Calculated properties

| formula | symmetry | system | lab value | method | remark | result |
|---|---|---|---|---|---|---|
| NiBr2 (nickel bromide) | - | two-dimensional crystal | - | GGA-PBEsol | - | lattice parameter a 3.604 Å; mean nearest-neighbour (NN) spacing 2.498 Å; geometric thickness (center to center of the outermost atoms) 2.764 Å |
| orthorhombic ordered Sn0.5Si0.5O2 | Cmmm, no. 65 | shear strain of +1.8% between the [100] and [001] directions | - | rigid-ion Morse (force field) | - | strain energy per atom 2.597 meV per atom; shear stress 4.582 GPa |
| hcp cadmium | - | - | volume 21.59 Å³/atom (diffraction) | GGA-PBEsol | - | mean atomic volume 21 Å³ per atom |
| monoclinic NaCrO2 (sodium chromite) | C2/m, no. 12 | +1.5% axial strain in the [001] direction | - | MACE-MPA-0 (machine-learned potential) | - | mean atomic volume 11 Å³ per atom |
| In4Sb2STe8 | C2/m | on the lattice of Bi4Sb2STe8 | - | r2SCAN+rVV10 | doubtful | electronic DOS in a window of about ±0.4 eV centered on the Fermi energy 0.107 states/eV per atom |
| hexagonal LiFeN | P63mc, no. 186 | -1.5% axial strain in the [0001] direction | - | HSE | - | calculated minimum direct energy gap 1.510 eV |
| hexagonal MoRu | P-6m2, no. 187 | - | - | GGA-PBE | without LO-TO splitting | ω_max(Γ) 147 cm-1 |
| orthorhombic Nb3MoRu5Co3 | Pmm2, no. 25 | +2% axial strain in the [001] direction | - | MACE-MPA-0 (machine-learned potential) | - | mean atomic volume 14 Å³ per atom |
| cubic SRO | - | - | SrRuO3 (orthorhombic): saturation moment per atom 0.28 μB (low temperature) | r²SCAN | - | magnetization M 0.4 μB per atom |
| hexagonal ordered Ge1.5Si1.5N4 | P-6, no. 174 | (0001)-plane biaxial strain: -2% | - | DFT-LDA | - | calculated minimum direct energy gap 3.445 eV |
| orthorhombic ordered W0.25Mo0.75Se2 | Imm2, no. 44 | - | - | optB88-vdW | - | mean atomic volume 22 Å³ per atom |
| LiMnSbO4 | P4322 | - | - | PBE+U | - | ΔH_f -2.1 eV per atom |
| trigonal ZrSnSSe3 | P3m1, no. 156 | (0001)-plane biaxial strain: +2% | - | PBE+D3(BJ) | - | strain energy per atom 7.801 meV per atom; average of the two in-plane principal stresses (tension taken as positive) 2.504 GPa |
| trigonal Ga6PAs5 | P3m1, no. 156 | - | - | r²SCAN | - | lattice parameter a 3.968 Å; cell length c 19.64 Å; volumetric mass density 5.109 g/cm³; mean nearest-neighbour (NN) spacing 2.427 Å; shortest As nearest-neighbour distance 2.440 Å; longest As bond length in the first coordination shell 2.464 Å |
| trigonal CoCuSn2 | P-3m1, no. 164 | - | - | GGA-PBEsol | - | electronic DOS in a window of about ±0.2 eV centered on the Fermi energy 0.632 states/eV per atom; Fermi-surface average of v_F 5.449 10⁵ m/s |
| orthorhombic calcium bromide | - | - | - | HSE | - | calculated energy band gap 5.8 eV |
| ZrMoN2 | P-6m2 | +0.75% biaxial strain in the (0001) plane | - | GGA-PBEsol | - | electronic DOS in a window of about ±0.2 eV centered on the Fermi energy 0.280 states/eV per atom; strain energy per atom 1.908 meV per atom; average of the two in-plane principal stresses (tension taken as positive) 4.304 GPa |
| orthorhombic perovskite SrNbO3 | - | - | - | GGA-PBEsol | - | electronic DOS in a window of about ±0.4 eV centered on the Fermi energy 0.258 states/eV per atom |
| rocksalt rubidium hydride | Fm-3m, no. 225 | - | - | AM05 | - | reciprocal of the direction-averaged inverse hole effective mass 0.838 m0 |
| In8P7As | Fmm2 | +1% biaxial strain in the (001) plane | - | GFN1-xTB (tight binding) | - | strain energy per atom 1.196 meV per atom; average of the two in-plane principal stresses (tension taken as positive) 0.719 GPa |
| trigonal SnO2 (tin dioxide) | P3121, no. 152 | - | SnO2 (cassiterite, P42/mnm): formation enthalpy -581 kJ/mol (298 K) | SevenNet-0 (machine-learned potential) | - | ΔH_f -1.4 eV per atom |
| tetragonal MgCl2 (magnesium chloride) | P42/mnm, no. 136 | (001)-plane biaxial strain: -2% | - | GGA-PBEsol | - | electron effective mass 0.36 m0 |
| HfNiSi | F-43m | +1.5% biaxial strain in the (001) plane | - | DFT-LDA | - | calculated energy band gap 0.6 eV |
| KLaHf2O6 | Amm2 | - | - | WC | - | electron effective mass 0.57 m0 |